DFT results

## Lu₃BiMo₂O₁₂ [#13], element: Bi
r²SCAN+U, harmonic results
lowest ω_opt(Γ) (r2SCAN+U, < 0 if imaginary): -13 cm^-1
max. phonon frequency at q = 0 (r2SCAN+U, without NAC): 804 cm^-1
lowest vibrational frequency among modes that double the unit cell (r2SCAN with Hubbard U, negative for an unstable mode): -27 cm^-1
largest imaginary phonon frequency (r2SCAN+U, reported as negative, 0 if none): -27 cm^-1
upper limit of the r²SCAN+U phonon spectrum: 822 cm^-1

## OsIr₇Al₈ [#221]
r2SCAN results
modulus of rigidity: 148 GPa
Young modulus: 372 GPa

## Y₄ZrIr₂Si [#140]
PBEsol results
cell volume per atom: 22.9 Å3/atom

## MgNb2N3 [P-31m]
r2SCAN results
compression modulus: 265 GPa

## MnCoRuSb [F-43m]
r2SCAN results
net magnetic moment μ: 1.25 μB/atom

## Ba₂Ca₂Zn₃As₃F₅ [#129]
r2SCAN results
formation enthalpy: -2.51 eV per atom

## K₃BiTe₃ [#198]
r2SCAN results
net magnetic moment μ: 0.00 μB/atom

## ZrCoSb [P63mc]
r2SCAN results
cell volume per atom: 18.1 Å3/atom

## LiCa₇Y₂BiS₄F₁₆ [#65]
r²SCAN+rVV10 results
density: 3.99 g/cm³
E_hull (compound itself excluded from the hull): 29 meV/atom
crystal binding energy relative to isolated atoms: 5.41 eV per atom

## Mg₃NbN₃F [#160]
r²SCAN, for the best-conducting or the mean polarisation results
remark: above a zero of ε1 at 1.51 eV that is too damped to count
energy of the lowest-lying plasmon mode for the most conducting or the mean polarization: 10.00 eV

## Mg₂Ge₃O₈ [#12]
r2SCAN results
formation enthalpy: -2.19 eV per atom

## CdCr₂Te₃ [#119]
r²SCAN+rVV10 results
modulus of rigidity: 6 GPa
Young modulus: 16 GPa

## Ca₃Co₂O₆ [#167]
HSE06 results
calculated band gap: 2.43 eV
experimental value: Ca3Co2O6 (R-3c): band gap 1.35 eV (film, UV-visible absorption)

## YNiAs [#194]
PBEsol results
modulus of rigidity: 62 GPa
Young modulus: 160 GPa

## CuBe [Pm-3m]
r²SCAN+rVV10 results
density: 6.35 g/cm³
E_hull (compound itself excluded from the hull): -1 meV/atom
crystal binding energy relative to isolated atoms: 4.12 eV per atom
density of states at the Fermi energy: 0.23 per eV per atom

## K5Li2Te2 [P4/nmm], compare: mixture
LDA against the same mixture relaxed again results
ΔE_LDA vs. competing-phase mixture: 15 meV/atom

## orthorhombic SiSe₂
r²SCAN+rVV10 results
compression modulus: 15 GPa

## InGa₄N₅ [#82]
HSE06 results
cell volume per atom: 12.1 Å3/atom

## AgZn₃ [#187]
r²SCAN, from the Fermi surface results
average plasma frequency: 7.97 eV

## ZnBe₄Se₅ [#82]
DD-r²SCANH with spin-orbit coupling results
smallest vertical gap relative to the band gap Eg, both from DD-r2SCANH: 0.63 eV

## Cu₃MoO₆ [#205], temperature: 300
Boltzmann equation in r²SCAN+U results
remark: without scattering by spins
directionally averaged κL at 300 K (BTE, r2SCAN+U): 1.55 W m-1 K-1
κ_lat along the lowest-conductivity axis (T = 300 K, BTE, r²SCAN+U): 1.55 W m-1 K-1
κ_lat anisotropy ratio (max/min) at 300 K from BTE calculations using r2SCAN with a Hubbard U correction: 1.00

## Zr₂Mo₂GeC₃ [#194]
r2SCAN results
formation enthalpy: -0.55 eV per atom

## CaBi2O6 [P-31m]
AMSET without the carriers' screening of phonons (r²SCAN's bands fitted to HSE06's, with spin-orbit coupling) results
AMSET-calculated electron mobility μe at 900 K: 10 cm²/(V s)
peak n-type thermoelectric power factor S²σ at 900 K from AMSET: 2.4 μW/(cm K²)
AMSET-predicted Seebeck coefficient α at 900 K for 10¹⁹ cm⁻³ electron doping: -308 μV K⁻¹
maximum n-type thermoelectric figure of merit at 900 K for an assumed κL: 0.18
electron mobility μe at 900 K along the second-highest-mobility axis (AMSET): 10 cm²/(V s)
polar optical phonon scattering rate of electrons in the pure crystal at 900 K: 411.5 per ps

## BiRh₃S₆ [#163], temperature: 900, bands: hse06, carriers: holes, doping: 19
perturbation theory (r²SCAN) results
high-frequency dielectric constant used as input to AMSET: 16.7

## InGa₂N₃ [#36]
r²SCAN+rVV10 results
cell volume per atom: 12.5 Å3/atom

## chalcopyrite InGaP₂, temperature: 300
r²SCAN+rVV10 results
lattice thermal conductivity along the c axis at 300 K (BTE, r2SCAN): 37.66 W m-1 K-1

## TiTaO₄ [#7]
r²SCAN+U results
remark: the magnetic order is undecided
net magnetic moment μ: 0.17 μB/atom

## Rb4NaSn8TeBr3Cl16 [P1]
HSEsol results
formation enthalpy: -1.28 eV per atom

## Sc8O7 [P4332]
r2SCAN results
compression modulus: 170 GPa

## GaAl3As4 [P-43m]
HSE06 results
calculated direct band gap: 2.08 eV
experimental value: Ga0.25Al0.75As (alloy, F-43m): smallest direct gap 2.42 eV (300 K, Schottky barrier photoresponse)

## Ac2CuSbTe5 [Pnma]
r2SCAN results
compression modulus: 37 GPa

## BaGa₃AlThN₆ [#1], compare: mixture
LDA against the same mixture relaxed again results
ΔE_LDA vs. competing-phase mixture: 98 meV/atom